Calculations on ScPt5Ga2 [P4/mmm] with r2SCAN meta-GGA yield a total magnetic moment per atom of 0.00 Bohr magnetons per atom.
Calculations on TiO2 [C2/m, No. 12] with r2SCAN+U yield a modulus of rigidity (G) of 58 GPa and a Young's modulus E of 153 GPa. Experimentally, TiO2 (phase not stated) has a shear modulus of 113 GPa (polycrystal, 298 K). Experimentally, TiO2 (rutile, P42/mnm) has a Young's modulus of 283 GPa (ceramic).
Calculations on RbKNa2Bi2Si2O7(CO3)2 [P1, No. 1] with r2SCAN+rVV10 yield a vertical energy gap from the conduction band edge to the next band up of 0.45 eV, a minimum energy spacing between the highest and second-highest valence bands near the band edge of 0.01 eV, a lowest hole effective mass in any crystal direction of 4.25 m0, an abs(Ev↑ − Ev↓) of 0.00 eV and an energy separation between the highest and second-highest valence bands at the VBM k-point of 0.29 eV.
Calculations on KZr5Se6 [P-6m2, No. 187] with r2SCAN meta-GGA yield a ΔEf of -1.53 eV per atom.
Calculations on a neutral O monovacancy in Ba2NiIrO6 [P-6m2, No. 187] (at the O-rich extreme) with r2SCAN+U yield a formation energy E_f of 1.42 eV.
With r2SCAN meta-GGA, we obtain for an isolated Cu solute atom in TaW2 [P-3m1, No. 164] a dissolution energy of copper of 1.54 eV, an E_sol(Cu) at the solubility limit of 1.54 eV, a volume change per Cu solute atom of -3.8 Å³ and an excess of the dissolution enthalpy at saturation over its element-referenced value of 0.00 eV.
With r2SCAN meta-GGA, we obtain for ScHfVSiO8 [I-4m2, No. 119] a bulk modulus K of 204 GPa.
With r2SCAN meta-GGA, we obtain for IrO2 [I4/m, No. 87] a modulus of rigidity (G) of 45 GPa and a Young's modulus E of 124 GPa.
Calculations on Li4Ta3W4Re3N16 [Amm2, No. 38] with DFT (PBEsol) yield a modulus of rigidity (G) of 183 GPa and a Young's modulus E of 447 GPa.
Calculations on Pd13Tl3(111) surface [Amm2, No. 38] with RPBE (remark: on the Pd7Tl side of (111), next to Pd) yield a RPBE activation energy for H2O dissociation from the gas phase of 1.02 eV, a RPBE transition-state energy for H2O dissociation of 1.02 eV and an E_ads(dissociated H2O, adjacent fragments, RPBE) of 0.65 eV.
With SCAN, we obtain for silver subfluoride (Ag2F) an average volume per atom of 14.7 Å3/atom. Experimentally, it has a volume of 14.56 Å³/atom (diffraction).
With DFT (PBEsol), we obtain for YbSn [P4/mmm] an average volume per atom of 25.4 Å3/atom. Experiment gives YbSn (P4/mmm) a volume of 27.06 Å³/atom (diffraction).
With r2SCAN meta-GGA, we obtain for Ba10Th5Ta8W2N30 [I4/m] a bulk modulus K of 138 GPa.
With r2SCAN+rVV10, we obtain for the (100) surface of KNdCl4 [P4/mmm] a surface formation energy of 0.28 J m⁻².
Calculations on ScCuSn [F-43m, No. 216] with r2SCAN meta-GGA yield an average volume per atom of 19.8 Å3/atom.
With r2SCAN meta-GGA, we obtain for Sr3MgCdAs2Se2 [R3m] a high-frequency dielectric constant ε∞ (r2SCAN) of 6.65.
Calculations on BaHg3ZnTe5 [P213, No. 198] with r2SCAN meta-GGA yield a bulk modulus K of 18 GPa.
Calculations on scheelite-type BaWO4 with HSE06 hybrid DFT yield a calculated Eg of 6.30 eV.
With r2SCAN meta-GGA, we obtain for V5Si12(001) surface [C2, No. 5] a surface formation energy of 0.42 J m⁻².
With RPBE, we obtain for double perovskite Ca3WO6 (compare: structure) a RPBE equilibrium volume of 13.60 Å3/atom and an E_form (GGA-RPBE) of -2.638 eV per atom. In experiments on it, the volume is 12.91 Å³/atom (diffraction) and the formation enthalpy is -2930 kJ/mol, or -3.04 eV/atom (298 K, thermochemical tables).
Calculations on ordered CsBa0.5Ca0.5H3 [Fm-3m, No. 225] with r2SCAN meta-GGA yield a high-frequency dielectric constant ε∞ (r2SCAN) of 3.13.
With r2SCAN meta-GGA, we obtain for LiHg2GaS4 [Pmn21, No. 31] a calculated smallest direct gap of 1.48 eV.
With r2SCAN meta-GGA, we obtain for InAs [P42/mnm, No. 136] (elements: metals) a minimum anti-site pair energy of 2.72 eV.
With r2SCAN+rVV10, we obtain for AgHg2CdInTeS4 [C2221, No. 20] a ΔEf of -0.43 eV per atom.
With r2SCAN meta-GGA, we obtain for BeSiO3 [Cc] a total magnetic moment per atom of 0.00 Bohr magnetons per atom.
Calculations on CaPdGe3 [Pm-3n, No. 223] with DFT (PBEsol) yield a total magnetic moment per atom of 0.00 Bohr magnetons per atom.
Calculations on Ca2PbZrO6 [P-1] with r2SCAN, quasi-harmonic to first order yield an αV/3 at 300 K (r2SCAN) of 7.8 ppm/K, an average linear thermal expansion coefficient from 300 to 1000 K calculated with r2SCAN of 9.1 ppm/K, a mode-averaged Grüneisen parameter at 300 K calculated with the r²SCAN functional of 1.17 and a (∂P/∂T)_V at 300 K (r2SCAN) of 2.79 MPa/K.
Calculations on Zr4As2O13 [C2, No. 5] with r2SCAN meta-GGA yield a ρ of 4.09 g/cm3 and a cohesive energy of 6.15 eV per atom.
Calculations on PtSc24Te12S23 [Pmm2] with HSEsol yield a total magnetic moment per atom of 0.00 Bohr magnetons per atom.
With r2SCAN+rVV10, we obtain for Rb2BiSb [P212121, No. 19] a total magnetic moment per atom of 0.00 Bohr magnetons per atom.
Calculations on a neutral vanadium monovacancy in HfV4O6 [Pnma, No. 62] (at the V-rich extreme) with r2SCAN+U yield a formation energy E_f of 0.87 eV.
With r2SCAN meta-GGA, we obtain for Cu6RhO8 [P-1, No. 2] a ρ of 6.39 g/cm3, an E_compound − E_competing phases of 81 meV/atom, a cohesive energy of 4.16 eV per atom and a density of states at the Fermi energy of 0.30 per eV per atom.